Simulation summary

We ran DFT-PBE on HoAu2 (I4/mmm) and found that its bulk modulus K is 102 GPa.
When K4CaAs2 (P-4m2) is calculated with DFT-HSE06, the computed energy gap is 1.27 eV.
We ran DFT-r2SCAN on Gd2YbSnC (P4/mmm, No. 123) and found that its net magnetic moment μ is 2.80 μB per atom.
We ran DFT-PBE on Re3Al (Pm-3n) and found that its bulk modulus K is 287 GPa.
When silver copper sulfide (Cmcm, No. 63) is calculated with DFT-HSE06, the computed energy gap is 1.61 eV. In experiments on AgCuS (room-temperature orthorhombic (beta), Cmc21), the band gap is 0.9 eV (optical diffuse reflectance).
When HfCo3Be2 (P6/mmm, No. 191) is calculated with DFT-r2SCAN, the cell volume per atom is 11.2 Å^3/atom.
When K-natrolite (K2Al2Si3O10·2H2O) is calculated with DFT-HSE06, the computed energy gap is 6.69 eV.
When FeAl3O6 (Pna2_1, No. 33) is calculated with r²SCAN+U, the heat of formation is -2.94 eV/atom.
When Fe2Co (I4/mmm, No. 139) (transition: Curie) is calculated with PBE force theorem, Monte Carlo, the magnetic ordering temperature TC (force theorem) is 1741 K.
When scandium trifluoride (P6/mmm, No. 191) is calculated with DFT-HSE06, the computed smallest direct gap is 9.16 eV.
We ran DFT-PBE on Na2PdO3 (C2/m, No. 12) and found that its net magnetic moment μ is 0.00 μB per atom.
When EuGdLuO4 (Cmc2_1, No. 36) is calculated with DFT-r2SCAN, the net magnetic moment μ is 0.00 μB per atom.
We ran r²SCAN+rVV10 on NaMg2AlS4 (Cm, No. 8) and found that its computed energy gap is 2.35 eV.
When β-molybdenum disilicide is calculated with DFT-r2SCAN, the net magnetic moment μ is 0.00 μB per atom.
We ran DFT-r2SCAN on CaMn2Sb2 (P-3m1, No. 164) and found that its D_calc is 4.95 g/cm^3, its E_compound − E_competing phases is -74 meV/atom and its E_coh is 3.37 eV/atom.
We ran r²SCAN+rVV10 on strontium hydroxyfluoride (Cm, No. 8) and found that its D_calc is 4.19 g/cm^3, its E_compound − E_competing phases is 54 meV/atom and its E_coh is 4.82 eV/atom.
When NbBe2C2 (P-3m1, No. 164) is calculated with DFT-r2SCAN, the cell volume per atom is 8.6 Å^3/atom.
We ran r²SCAN+rVV10 on Cs2InNbSe4 (I-42m, No. 121) and found that its net magnetic moment μ is 0.00 μB per atom.
When P2I3Cl11 (Cm) is calculated with r²SCAN+D4, the cell volume per atom is 35.4 Å^3/atom.
We ran DFT-PBE on Ba2IrSi5 (Amm2, No. 38) and found that its heat of formation is -0.46 eV/atom.
We ran DFT-PBE on Ba2CoMoO6 (Fm-3m, No. 225) and found that its maximum local magnetic moment is 2.52 Bohr magnetons, its magnetisation μ0M is 0.00 T, its abs(P(EF)) is 0.0 % and its magnetic energy difference ΔE = E_other − EFM (lowest-energy other order) is -12 meV per magnetic atom. In experiments on it, the ordered moment is 2 μB (for Co, 4 K, neutron diffraction).
When Y3Si5 (P-62m) is calculated with DFT-r2SCAN, the bulk modulus K is 79 GPa.
When Ti3Os2Ir (P-3m1, No. 164) is calculated with DFT-r2SCAN, the D_calc is 13.54 g/cm^3, the E_compound − E_competing phases is 26 meV/atom, the E_coh is 7.06 eV/atom and the Fermi-level density of states is 0.57 per eV per atom.
We ran DFT-r2SCAN on CsAu2As (Pnma, No. 62) and found that its heat of formation is -0.38 eV/atom.